DFT results

Task: estimate the PBEsol result for the rubidium platinum chloride Rb2PtCl4 (P4/mmm, no. 123) (+3% uniaxial strain along [110]) (remark: doubtful).
Answer: lattice parameter along the a axis 7.218 angstrom and mean transverse normal strain -1.024 %

Task: estimate the PBEsol result for Cu (+3% uniaxial strain along [111]).
Answer: lattice parameter along the a axis 3.582 angstrom, calculated density 9.192 g/cm^3, nearest-neighbor distance averaged over all atoms 2.501 angstrom, distance from copper to the closest atom in its first coordination shell 2.501 angstrom, largest Cu–ligand distance in the first coordination shell 2.564 angstrom and mean transverse normal strain -0.694 %
In the lab, unstrained Cu (face-centered cubic, Fm-3m) shows a = 3.615 Å (300 K). In the lab, unstrained Cu (fcc, Fm-3m) shows a density of 8.94 g/cm³.

Q: What does PBEsol give for ordered Sn0.5Ge0.5S0.5Te0.5 (R3m, no. 160) (-1.2% biaxial strain in the (0001) plane)?
A: The lattice parameter along the a axis is 4.063 angstrom, the unit cell dimension c is 20.81 angstrom, the calculated density is 5.878 g/cm^3, the nearest-neighbor distance averaged over all atoms is 2.772 angstrom, the distance from tin to the closest atom in its first coordination shell is 2.729 angstrom and the largest Sn–ligand distance in the first coordination shell is 2.729 angstrom.

Task: estimate the PBE+D3(BJ) result for the zinc tin oxide ZnSnO2 (P4mm, no. 99) (at 2 GPa).
Answer: lattice parameter along the a axis 3.854 angstrom, unit cell dimension c 4.188 angstrom, calculated density 5.767 g/cm^3 and nearest-neighbor distance averaged over all atoms 2.063 angstrom

Q: What does LDA give for Hf3Mo3C2N4 (P3m1, no. 156) (-0.75% biaxial strain in the (11-20) plane)?
A: The lattice parameter along the a axis is 2.957 angstrom, the unit cell dimension c is 16.82 angstrom, the calculated density is 11.70 g/cm^3, the nearest-neighbor distance averaged over all atoms is 2.190 angstrom, the distance from carbon to the closest atom in its first coordination shell is 2.157 angstrom and the largest C–ligand distance in the first coordination shell is 2.288 angstrom.

Task: estimate the PBEsol result for Ni4Cu3In7 (P3m1) (remark: doubtful).
Answer: lattice parameter along the a axis 3.490 angstrom, unit cell dimension c 25.21 angstrom, calculated density 7.678 g/cm^3, nearest-neighbor distance averaged over all atoms 2.647 angstrom, distance from indium to the closest atom in its first coordination shell 2.566 angstrom and largest In–ligand distance in the first coordination shell 3.490 angstrom

Task: estimate the PBE result for rock-salt PbTe (Fm-3m) (+1.5% uniaxial strain along [111]).
Answer: lattice parameter along the a axis 6.581 angstrom, calculated density 7.806 g/cm^3, nearest-neighbor distance averaged over all atoms 3.290 angstrom, distance from lead to the closest atom in its first coordination shell 3.290 angstrom, largest Pb–ligand distance in the first coordination shell 3.290 angstrom and mean transverse normal strain -0.495 %
Experiment gives unstrained PbTe (altaite, Fm-3m) a density of 8.16 g/cm³ (293 K). Experiment gives unstrained PbTe (rock salt, Fm-3m) a = 6.429 Å (1.2 K, neutron powder diffraction).

Task: estimate the PBE result for the Pd-Au-Al compound PdAuAl4 (R-3m, no. 166) (at 10 GPa).
Answer: lattice parameter along the a axis 4.126 angstrom, unit cell dimension c 20.36 angstrom, calculated density 6.826 g/cm^3, nearest-neighbor distance averaged over all atoms 2.503 angstrom, distance from aluminum to the closest atom in its first coordination shell 2.479 angstrom and largest Al–ligand distance in the first coordination shell 2.913 angstrom